Computed values

[HSE06, with r2SCAN's spin-orbit correction] SnGeS2 (space group Pmc2_1), wavelength: 670, thickness: 2500, diameter: 30, bias: 5, gap: HSE06, bands: semilocal: calculated absorber energy bandgap (Eg) in the photodiode = 1.28 eV
[r²SCAN] Ti3W2O12 (space group Pbcn): phonon mean free path at which the normalized cumulative κL reaches 0.5 (BTE with r2SCAN, T = 300 K) = 3.1 nm, four-phonon contribution to the total scattering rate of heat-carrying phonons at 300 K (BTE, r2SCAN) = 26.8 %
[r²SCAN] Sr3DyMn2O8 (space group Amm2): mean atomic volume = 12.7 Å³ per atom
[r²SCAN] ZrNi2BeBC (space group I4mm): net magnetic moment μ = 0.00 Bohr magnetons per atom
[Boltzmann equation in PET-MAD, on a structure that the potential relaxed and DFT didn't, with Cu's mass set to 254] CuTaO3 (space group C2/m), temperature: 300, mass of: Cu, mass: 254.0: κC/(κP + κC) at T = 300 K (MLIP-based phonon BTE, mass substitution on one element) = 10.00 %, 4ph share of the total scattering rate of heat-carrying phonons at 300 K (phonon BTE with an ML potential, mass substitution on one element) = 13.0 %, Λ50 at 300 K (phonon BTE, MLIP, mass of one element changed) = 16.9 nm, lattice thermal conductivity along the a axis at 300 K from the Boltzmann transport equation using a machine learning interatomic potential, with the mass of one element altered = 2.17 W m-1 K-1, BTE-calculated LTC along the b axis at 300 K using a machine-learned force field with one element assigned a different mass = 1.75 W m-1 K-1, c-axis κL at 300 K (MLIP, phonon BTE, one element's mass modified) = 2.90 W m-1 K-1
[an independent-particle absorption spectrum (r2SCAN, shifted to G0W0's gap)] B3 AlSb: calculated absorption onset relative to the band gap = 0.50 eV, birefringence at 589 nm = 0.000, refractive index at 589 nm = 3.55; vs experiment: refractive index 3.4 (approximate)
[r2SCAN+rVV10] PbBiS3Cl (space group C2/m): crystallographic density Dx = 6.12 g/cm3, decomposition energy ΔEd (compound minus competing phases) = 34 meV per atom, E_coh = 3.33 eV atom⁻¹
[SCAN] Sc3ZrRu4 (space group Im-3m): mean atomic volume = 16.4 Å³ per atom
[r²SCAN] corundum-type In2O3, (01-12) face: ionization potential (IP) = 6.17 eV; vs experiment: In2O3 (Ia-3): ionisation energy 8.15 eV
[PBE0] Cs3TaO4 (space group P6_3mc): heat of formation = -2.27 eV atom⁻¹
[r²SCAN] La3Ni3Si7 (space group Amm2): shear modulus μ = 73 GPa, tensile modulus = 180 GPa
[r2SCAN+rVV10] Tl2SnSe2 (space group R-3m): crystallographic density Dx = 7.68 g/cm3, decomposition energy ΔEd (compound minus competing phases) = 24 meV per atom, E_coh = 3.12 eV atom⁻¹, density of states at the Fermi level = 0.02 per eV per atom
[derived from AMSET without the carriers' screening of phonons (r2SCAN's bands fitted to HSE06's, with spin-orbit coupling), and from the phonons' Boltzmann equation (r2SCAN+rVV10)] TlLaSe2 (space group Fd-3m), temperature: 300: maximum p-type thermoelectric figure of merit at 600 K (κL scaled from 300 K) = 0.51
[r²SCAN] Ga (space group P4_2/mnm): net magnetic moment μ = 0.00 Bohr magnetons per atom
[r²SCAN] MgCdSb2 (space group P2_12_12_1), (001) face: E_surf = 0.40 J/m2
[r²SCAN] Hf3VB8 (space group P6/mmm), (10-13) face: E_surf = 3.16 J/m2
[r2SCAN+rVV10, from the optical spectrum] AgCuZnAlSe4 (space group I-4): plasma frequency ωp of the free electrons = 2.37 eV
[AMSET without the carriers' screening of phonons (r2SCAN's bands fitted to HSE06's, with spin-orbit coupling)] NbTeI3 (space group P2/c), temperature: 600, bands: hse06, carriers: electrons, doping: 19: ratio of POP to total scattering rate for electrons in the pristine crystal at T = 600 K = 80 %, polar optical phonon scattering rate of electrons in the pure crystal at 600 K = 258.7 per ps, n-type Seebeck coefficient S (10¹⁹ cm⁻³, 600 K, AMSET) = -473 uV/K
[GGA-PBEsol] HfBeGa2 (space group P4/mmm): compression modulus = 124 GPa
[Meep, on r2SCAN with the gap of HSE06] SrMgZnN2 (space group P-3m1): extinction ratio of the wire-grid polariser at a wavelength of 193 nm = 52.6 dB, wire grid polarizer transmission (193 nm) = 27 %
[r2SCANh] Ga4Al6BiSb7As2 (space group P1): net magnetic moment μ = 0.00 Bohr magnetons per atom
[Boltzmann equation in r2SCAN+rVV10] ZnCo2Se4 (space group C2/m) (remark: without scattering by electrons): ratio of maximum to minimum directional lattice thermal conductivity at 300 K from the Boltzmann transport equation with the r2SCAN functional = 2.93, smallest principal value of the lattice thermal conductivity tensor at 300 K from the Boltzmann transport equation with r²SCAN = 1.03 W m-1 K-1, BTE-calculated mean phonon thermal conductivity κph at 300 K using the r²SCAN functional = 2.06 W m-1 K-1
[r2SCAN+rVV10] Ag2Mg5Cd3I18 (space group P321): shear modulus μ = 10 GPa, tensile modulus = 26 GPa
[AMSET without the carriers' screening of phonons (r2SCAN's bands fitted to HSE06's, with spin-orbit coupling)] Pb7Bi4Se13 (space group C2/m): electron mobility at 600 K (AMSET) = 73 cm2/V·s, n-type PF_max at 600 K calculated with AMSET = 3.3 μW/(cm K²), n-type Seebeck coefficient S (10¹⁹ cm⁻³, 600 K, AMSET) = -177 uV/K, ZT at optimal n-type doping (T = 600 K, assumed κL) = 0.17, μe (AMSET, 600 K, second-best axis) = 73 cm2/V·s, polar optical phonon scattering rate of electrons in the pure crystal at 600 K = 118.8 per ps
[AMSET (r2SCAN's bands fitted to HSE06's, with spin-orbit coupling)] SrCdO2 (space group R-3m), temperature: 600, bands: hse06, carriers: holes, doping: 21: AMSET-calculated thermoelectric power for 10²¹ holes/cm³ at 600 K = 260 uV/K, peak thermoelectric power factor (PF) for holes calculated with AMSET at 600 K = 88.7 μW/(cm K²), maximum p-type power factor along the best axis at 600 K from AMSET = 94.0 μW/(cm K²), best-to-worst-axis S²σ ratio at 600 K from AMSET, at the hole concentration that maximises the best-axis S²σ = 1.2, dimensionless figure of merit at 600 K, optimized over hole concentration, for an assumed phonon thermal conductivity = 2.41
[strained cells' levels (r2SCAN, without spin-orbit coupling)] Se2S (space group P2_1/c), temperature: 900, bands: hse06, carriers: electrons, doping: 19: electron deformation potential = 2.1 eV
[r2SCAN+rVV10] CuHg2GaTe4 (space group I-4), temperature: 300 (remark: without scattering by electrons): r2SCAN Boltzmann-transport lattice thermal conductivity κl along the best-conducting direction at 300 K = 1.29 W m-1 K-1, mean κ_lat at 300 K with no phonon–isotope scattering (r2SCAN phonon BTE) = 1.29 W m-1 K-1, κ_lat along the a axis at 300 K from the phonon Boltzmann equation in r2SCAN = 1.28 W m-1 K-1, r2SCAN lattice thermal conductivity κL in the b direction at 300 K from the phonon Boltzmann equation = 1.28 W m-1 K-1, c-axis lattice thermal conductivity at 300 K from the Boltzmann transport equation with r2SCAN = 1.29 W m-1 K-1
[r²SCAN] MgTiNi2Bi2 (space group R3m): crystallographic density Dx = 8.83 g/cm3, E_coh = 3.68 eV atom⁻¹
[r2SCANh] columbite TiO2: mean atomic volume = 10.1 Å³ per atom; vs experiment: TiO2 (P42/mnm): volume 10.39 Å³/atom (300 K, diffraction)
[r²SCAN] VMnCo4Ge2 (space group I4_1/amd): maximum atomic magnetic moment μ_max = 3.43 Bohr magnetons, magnetisation μ0M = 1.00 T, magnitude of the spin polarisation P at the Fermi energy = 100 %, ferromagnetic stabilization energy relative to the lowest competing magnetic order = 123 meV per magnetic atom
[strained cells' stresses (r2SCAN)] RbMo2O4 (space group P1), temperature: 900, bands: hse06, carriers: electrons, doping: 19: longitudinal elastic modulus (AMSET input) = 161 GPa
[r²SCAN] ZnB2O4 (space group I-4), (123) face (remark: may be polar): E_surf = 1.21 J/m2